revTPSS gives Os3Al in Fm-3m a volume per atom of 14 Å^3/atom.
rVV10 gives Zr₂TiS₅Se in Cm, #8 a volume per atom of 22 Å^3/atom.
r2SCAN gives LuMgNO in P4/mmm, #123 a volume per atom of 12 Å^3/atom.
r²SCAN+rVV10 predicts that Sr2MnSnO6 in I4/m (-2.4% biaxial strain in the (001) plane) has a volume per atom of 12 Å^3/atom.
HISS gives the V-Ir-In compound V₂Ir₃In in P4/mmm, #123 (remark: doubtful: the cells may be in different spin or electronic states, so their differences needn't come from the stated change) a volume per atom of 15 Å^3/atom.
rigid-ion Morse (force field) predicts that geikielite (MgTiO3) in R-3 (-2.4% uniaxial strain along [1-100]) has a volume per atom of 10 Å^3/atom. In experiments on unstrained MgTiO3 (R-3), the volume is 10.26 Å³/atom (diffraction).
r²SCAN+D3(BJ)+SOC predicts that La₂S₂Te in P3̄m1, #164 has a volume per atom of 30 Å^3/atom.
MACE-MPA-0 (machine-learned potential) gives La3Tl3S3TeSe2 in Cm a volume per atom of 32 Å^3/atom.
r²SCAN+SOC gives TaSi₂ (tantalum disilicide) in Cmcm, #63 a volume per atom of 15 Å^3/atom. In the lab, TaSi2 (P6422) shows a volume of 14.47 Å³/atom (diffraction).
EAM (force field) gives the Mo-W compound MoW₃ in Immm, #71 (-1% equibiaxial strain in (010)) a volume per atom of 16 Å^3/atom.
LDA predicts that Ti₃MoW₂Ge₂Si in Amm2, #38 has a volume per atom of 15 Å^3/atom.
HSE06 gives magnesium lead selenide (Mg₂PbSe₃) in C2/m, #12 a volume per atom of 23 Å^3/atom.
LDA predicts that CuAl7 in P4/mmm has a volume per atom of 15 Å^3/atom.
r2SCAN predicts that HfSc3Ga4Sb4 in I4mm has a volume per atom of 22 Å^3/atom.
PBEsol predicts that the La-Ru-Zn compound La₂RuZn₃ in R3̄m, #166 has a volume per atom of 19 Å^3/atom.
rSCAN predicts that In₂SbTe in P4/mmm, #123 has a volume per atom of 29 Å^3/atom.
SCAN gives the Ti-Al compound Ti₃Al₅ in Fmm2, #42 a volume per atom of 16 Å^3/atom.
HSE06 predicts that zirconium tantalum niobium selenide (Zr₂TaNb₅Se₁₂) in P1, #1 has a volume per atom of 24 Å^3/atom.
HSE06 gives magnesium cadmium zinc oxide (Mg₂CdZnO₄) in I4̄2m, #121 a volume per atom of 13 Å^3/atom.
r2SCAN predicts that aluminum gallium phosphide (AlGa₃P₄) in Amm2, #38 has a volume per atom of 21 Å^3/atom.
LDA gives yttrium platinum telluride (YPt₅Te) in P4/mmm, #123 a volume per atom of 18 Å^3/atom.
PET-OMAD-S (machine-learned potential) gives scandium platinum bismuth antimonide (Sc₄Pt₄Bi₃Sb) in P4̄3m, #215 a volume per atom of 22 Å^3/atom.
r2SCAN predicts that rubidium vanadium chloride (RbVCl₆) in C2/m, #12 has a volume per atom of 29 Å^3/atom.
PBEsol gives Ag₂SiS₂Te in Imm2, #44 a volume per atom of 24 Å^3/atom.
r²SCAN+rVV10 gives Ni2Te in Cmcm a volume per atom of 17 Å^3/atom.
r2SCAN gives Cr3WSi8 in C222 a volume per atom of 12 Å^3/atom.
MACE-MPA-0 (machine-learned potential) gives magnesium tin zinc oxide (MgSn₂Zn₄O₇) in R3m, #160 a volume per atom of 14 Å^3/atom.
SCAN+rVV10 gives LuHfGe4 in Pm (remark: doubtful: the cell isn't fully relaxed) a volume per atom of 18 Å^3/atom.
rVV10 gives AsAt₃ in R3̄, #148 a volume per atom of 40 Å^3/atom.
rev-vdW-DF2 gives AlTe (aluminum monotelluride) in R3̄m, #166 (-0.75% equibiaxial strain in (0001)) a volume per atom of 31 Å^3/atom.
PBEsol predicts that the Nb-Ir-Cu compound NbIr₂Cu in I4/mmm, #139 has a volume per atom of 14 Å^3/atom.
HSE06 gives the In-Ga-Al compound InGa₂Al in P4/mmm, #123 (remark: doubtful: it relaxed to a cell whose proportions differ from the given one's by over 8%) a volume per atom of 20 Å^3/atom.